Pd2AuAgCu2Sn2 (Pm) / DFT-PBE / crystallographic density D_x: 10.80 g/cc / average nearest-neighbor distance ⟨d_NN⟩: 2.766 Å / a: 5.149 Å / unit cell dimension b: 4.588 Å / cell parameter along the c axis: 5.740 Å / β (conventional cell): 90.89 °
Mo4S6TeSe (Cm), neutral selenium-on-sulfur antisite (site 4 of 6), 24-atom cell, from the pure elements / r2SCAN+rVV10 (remark: doubtful: it includes the strain energy of another functional's geometry) / formation enthalpy: 0.4 eV
polar orthorhombic HfO2 (Pca21) / HSE06@PBE / calculated widest band gap in the vicinity of the Fermi level: 6.295 eV / calculated gap between the highest occupied and lowest unoccupied levels: 6.295 eV; vs experiment: HfO2 (amorphous): band gap = 5.7 eV (electron energy loss spectroscopy)
CdGa4As4S(11-20) surface (R3m), 6.0 Å film / DFT-PBEsol / electron affinity: 4.7 eV
BaNiS2 (P4/nmm) / DFT-PBEsol / a: 4.339 Å / cell parameter along the c axis: 8.760 Å / crystallographic density D_x: 5.238 g/cc / average nearest-neighbor distance ⟨d_NN⟩: 2.479 Å / separation of the closest pair of atoms: 2.260 Å; vs experiment: a = 4.44, c = 8.912 Å (300 K, synchrotron powder XRD), density = 4.94 g/cm³ (tetragonal, single crystal, directly measured density)
ScCu3In2O6(010) surface (C2/m), 4.9 Å film / PBE+U / E_vac − E_VBM: 4.6 eV
h-BN-type MgO, neutral magnesium self-interstitial, 32-atom cell / DFT-r2SCAN (remark: doubtful) / total spin magnetic moment of the cell: 0.296 Bohr magnetons / largest single-site spin moment (m_max): 0.005 Bohr magnetons
Nb(001) surface, 11.6 Å film / DFT-PBE / average DOS within approximately ±0.2 eV of the Fermi level: 1.321 states/eV per atom
RuPd2NiGe2 (P-4m2), neutral Ru-on-Ni antisite, 24-atom cell, from the pure elements / DFT (LDA) (remark: doubtful: it includes the strain energy of another functional's geometry) / formation enthalpy: 1.3 eV
SnGe2 (P3m1), germanium-site boron (next to 4 Ge), 1 in 16 / DFT-r2SCAN / average DOS within approximately ±0.4 eV of the Fermi level: 0.120 states/eV per atom
antifluorite Rb2Se (Fm-3m), (110) surface, 5.7 Å film / DFT-r2SCAN / average nearest-neighbor distance ⟨d_NN⟩: 3.350 Å / z_max − z_min of the slab's atomic positions: 2.938 Å / separation of the closest pair of atoms: 3.350 Å
CaF2-type NiSi2 / DFT-PBEsol / average DOS within approximately ±0.4 eV of the Fermi level: 0.287 states/eV per atom